ScAg2Si2 in I4/mmm
functional: DFT (LDA)
calculated bandgap: 0.0 eV

Ti2IrSi2 in P4/mbm
functional: DFT-PBEsol
remark: doubtful
electrical resistivity at 300 K: 88 uOhm cm

potassium azide in R-3m, under +6.75% shear between [1-100] and [11-20]
functional: HSE06+BSE
binding energy of the lowest Q = 0 exciton: 3.982 eV
optical gap (lowest bright exciton): 4.481 eV

HfZr3Au2 in P4mm
functional: PET-OMat-S (machine-learned potential)
compression modulus: 116 GPa

CuZn2Ge in P63/mmc
functional: SevenNet-l3i5 (machine-learned potential)
remark: without LO-TO splitting
highest optical phonon frequency at Γ: 208 cm^-1

CsLaTe2 in P63/mmc
functional: PET-MAD-S 1.6 (machine-learned potential)
Voigt–Reuss–Hill shear modulus: 14.04 GPa
polycrystalline Young's modulus (Hill): 35.14 GPa
elastic modulus C11: 40.33 GPa
elastic modulus C12: 14.34 GPa
elastic modulus C13: 15.52 GPa
elastic modulus C33: 40.62 GPa

Sc2RuCo in Fm-3m
functional: DFT-PBEsol
compression modulus: 145 GPa

AcHgO6I in P312, -1.5% (0001) biaxial strain
functional: hybrid DFT (HSE06)
calculated bandgap: 3.2 eV

Mg2Pt6B in Fm-3m
functional: DFT (LDA)
heat of formation: -0.7 eV per atom

YInSTe in R3m
functional: optB86b-vdW
calculated bandgap: 0.7 eV

germanium(IV) oxide in Ibam
functional: vdW-DF-cx
V/N: 15 A^3/atom
experiment: GeO2 (P42/mnm): volume 9.26 Å³/atom (diffraction)

SnCd2Hg2Se5 in I-4m2
functional: PET-OMat-S (machine-learned potential)
V/N: 32 A^3/atom

Y2NS in P63/mmc, using the Sc2NS cell parameters
functional: DFT (r2SCAN)
electrical resistivity at 300 K: 17 uOhm cm

Ca6AgAuSn4 in I4/mmm
functional: HSEsol
calculated bandgap: 0.0 eV

Cs2SnH6 in P-3m1
functional: OFR2
heat of formation: -0.1 eV per atom

Rh10NiPt in I4/mmm
functional: DFT-PBEsol
heat of formation: 0.0 eV per atom

ScPdAs in F-43m
functional: DFT (LDA)
CBM effective mass: 0.63 m0

ZrMoNiSi3 in Amm2
functional: hybrid DFT (HSE06)
calculated bandgap: 0.0 eV

barium silicide in P6/mmm, uniaxial ε_[11-20] = +1%, ε⊥ = 0
functional: hybrid DFT (HSE06)
density of states N(E) averaged over approximately EF ± 0.2 eV: 0.516 states/eV per atom
average electron speed at the Fermi level: 6.813 10⁵ m/s
energy difference ΔE with respect to the unstrained lattice: 0.398 meV per atom
uniaxial stress σ (positive in tension): 0.585 GPa

CaPbHf2O6 in Imm2, +3% (100) biaxial strain, out-of-plane dimension fixed
functional: BLYP
calculated bandgap: 3.4 eV

SrYScTe4 in P2/m, +2.4% (001) biaxial strain
functional: PET-OMAD-S (machine-learned potential)
V/N: 35 A^3/atom

Mg2Cu3As in R-3m
functional: vdW-DF-cx
density of states N(E) averaged over approximately EF ± 0.2 eV: 0.267 states/eV per atom

TaH in Cccm
functional: hybrid DFT (HSE06)
remark: doubtful: it includes the strain energy of another functional's geometry
heat of formation: -0.3 eV per atom

Cs5AuSOSe in P4mm
functional: DFT (r2SCAN)
direction-averaged optical dielectric constant: 3.262
long-wavelength refractive index n∞ averaged over polarisation directions: 1.806
birefringence n∥ − n⊥ relative to the optic axis: 0.119

In4SbP3 in P-43m
functional: DFT-PBEsol
V/N: 28 A^3/atom

Pt2Ge2TeS in P21, at 20 GPa
functional: DFT (r2SCAN)
V/N: 17 A^3/atom

In4BSb5 in R3m
functional: DFT (r2SCAN)
Debye temperature (elastic): 204.4 K

Sc2PdAg in Fm-3m
functional: DFT (r2SCAN)
compression modulus: 105 GPa

BaRhNiGa2 in I-4m2
functional: hybrid DFT (HSE06)
remark: without LO-TO splitting
highest optical phonon frequency at Γ: 263 cm^-1

Cs2ScInI4Br2 in P-1
functional: DFT-PBEsol
remark: without LO-TO splitting
highest optical phonon frequency at Γ: 234 cm^-1

BaSrZnGe in R3m
functional: DFT (r2SCAN)
V/N: 36 A^3/atom

TiCo2Sn in I4/mmm
functional: DFT-PBEsol
density of states N(E) averaged over approximately EF ± 0.4 eV: 0.545 states/eV per atom
spin polarization around the Fermi energy: 1.90 %
highest Gamma-point phonon wavenumber of the calculated cell: 267.1 cm^-1
maximum atom-resolved spin moment: 1.033 Bohr magnetons
experiment: TiCo2Sn (Fm-3m): ordered moment 1.03 μB (for Co, Moment per Co)